First-principles data

PET-OMAD-S (machine-learned potential) run on Pb3S2Se (I4/mmm), +0.5% uniaxial strain along [001] finished: volume = 26.8 Å³ per atom
vdW-DF-cx run on NiAs-type PdSb finished: volume = 20.3 Å³ per atom [experiment: volume 20.10 Å³/atom (diffraction)]